Computed values

1. O4SZn (F-43m): r²SCAN+rVV10 atomic volume 19.6 A^3/atom; vs expt.: O4SZn (Pnma): volume = 11.55 Å³/atom (diffraction)
2. HfZr3O8 (Pm): GGA-PBEsol E_form -3.57 eV/atom
3. InGa3Al2N6 (R3), +3% biaxial strain in the (0001) plane: HSE06@PBE computed energy band gap 2.77 eV
4. As2BIn (R3m): r²SCAN atomic volume 20.8 A^3/atom
5. CrHfN3Ta (P3m1), at the lattice parameters of HfTiTaN3: LDA computed energy band gap 0.00 eV
6. perovskite CdCsF3, uniaxially strained by +2.4% along [001]: CHGNet 0.3.0+D3(BJ) (machine-learned potential) energy difference ΔE with respect to the unstrained lattice 2.170 meV per atom, σ_uniaxial (tensile > 0) 1.567 GPa
7. AlGa3O6 (Cm), +1.6% (001) biaxial strain: PBE+D3(BJ) CBM effective mass 0.27 mₑ
8. CoMnP (P-62m), P-62m starting geometry: GGA-PBEsol N(E) within ~0.2 eV of EF 0.601 states/eV per atom, spin polarization P close to the Fermi level -20.82 %, highest spin moment of any atom 2.606 Bohr magnetons
9. InSSeTl (P4/mmm), +3.6% biaxial (100) strain at constant perpendicular cell length: GGA-PBE mean distance to the closest neighbouring atom 3.010 angstrom, shortest bond length from Se to its first coordination sphere 3.010 angstrom, longest Se bond length in the first coordination shell 3.029 angstrom
10. Ag2LiP (Fm-3m): SevenNet-l3i5 (machine-learned potential) E_form -0.12 eV/atom
11. AlCNbTi (P-3m1), +1.5% (0001) biaxial strain: LAK N(E) within ~0.2 eV of EF 0.303 states/eV per atom
12. CdS (P63/mmc), +2% uniaxial strain along [11-20]: GGA-PBEsol strain averaged over the two transverse directions -0.698 %
13. cubic perovskite CoO3Sr (Pm-3m), -0.8% (001) biaxial strain: PET-OMat-S (machine-learned potential) energy difference ΔE with respect to the unstrained lattice 0.619 meV per atom, average of the two in-plane principal stresses (tension taken as positive) -1.017 GPa
14. O6Si2Ti (C222), at a pressure of 3 GPa: RPBE atomic volume 15.7 A^3/atom
15. HfO8Sn2Ti (C2/m): GGA-PBEsol ε(0) 28.1
16. CaFe4Ta (F-43m): rev-vdW-DF2 (remark: doubtful: it includes the strain energy of another functional's geometry) E_form 0.09 eV/atom